formula  symmetry  method  result  observed
PdSn  P6_3/mmc, hexagonal  LDA  volume per atom 19.3 A^3/atom  PdSn (Pnma): volume = 18.74 Å³/atom (diffraction)
TiRuCoP2  I-4m2, tetragonal  HSE06  calculated band gap E_g 0.00 eV  -
cubic spinel Zn2SiO4  -  r2SCAN  calculated smallest valence-to-conduction band gap at the same k-point 3.339 eV  Zn2SiO4 (willemite, R-3): band gap = 5.4 eV
ordered Ga0.25Al0.75P0.75Sb0.25  P3m1, trigonal  MACE-MPA-0 (machine-learned potential)  volume per atom 22.8 A^3/atom  -
CsNa2BiBr6  R3, rhombohedral  PET-MAD-S 1.6 (machine-learned potential)  elastic constant C44 4.79 GPa; Poisson's ratio (Voigt–Reuss–Hill average) 0.347; longitudinal sound speed in the polycrystalline material 2.242 km s⁻¹; transverse acoustic velocity v_T in polycrystalline form 1.084 km s⁻¹; elastic Debye temperature θ_D 110.5 K  -
Ti4Pt4SnSi3  P-43m  LDA  formation energy -0.95 eV/atom  -
V2CuPd5  I4/mmm, tetragonal  r2SCAN  DOS within ~0.4 eV of E_F 0.844 states/eV per atom; highest Gamma-point phonon wavenumber of the calculated cell 276.1 cm^-1; VCu3–VPd3 mixing energy (P4/mmm endmembers as reference) -35.70 meV per atom  -
IrNiSi  P4_2/mmc, tetragonal  HSE06  calculated band gap E_g 0.00 eV  -